Calculated properties

cubic GaAs by DFT (PBEsol) => volume 22.6 Å³/atom; vs expt.: volume = 22.59 Å³/atom (diffraction)
orthorhombic Ge1 O8 Si2 Sn1 (Immm) by PET-OMat-S (machine-learned potential) (remark: without LO-TO splitting) => highest zone-center phonon frequency 849 cm-1
rock-salt SrO, at 12 GPa by HSE06@PBE => calculated smallest direct gap 4.947 eV; vs expt.: SrO (NaCl structure, Fm-3m) at ambient pressure: smallest direct gap = 5.79 eV (2 K, at X)
BaAgSi6 (P4/mmm) by HISS+SOC => calculated band gap 0.00 eV
trigonal Cd1 Hg1 Se3 Zn1 (P3m1) by r2SCAN meta-GGA => formation energy -0.59 eV/atom
rhombohedral Ga3 Sr1 (R$\bar{3}$m) by r²SCAN+D4 (remark: doubtful: it includes the strain energy of another functional's geometry) => formation energy -0.37 eV/atom
half-Heusler TaIrGe, -2% biaxial strain in the (110) plane by DFT (PBEsol) => volume 17.3 Å³/atom
Ti3Co6NiPt2 (C2/m) by r2SCAN meta-GGA (remark: doubtful) => formation energy -0.43 eV/atom
Sc3MgGa2 (P4/mmm), on the lattice of Sc3ZnGa2 by GAM => density of states within about 0.2 eV of the Fermi level 0.603 states/eV per atom
tetragonal Al1 N1 Sc2 Zr1 (P4/mmm) by LDA+SOC => density of states within about 0.2 eV of the Fermi level 0.509 states/eV per atom
TiSiC2 (P-4m2), at 10 GPa by r2SCAN meta-GGA => change in volume -4.670 %
cubic Hf1 Nb3 P4 (Pm$\bar{3}$m) by DFT (PBEsol) => volume 16.2 Å³/atom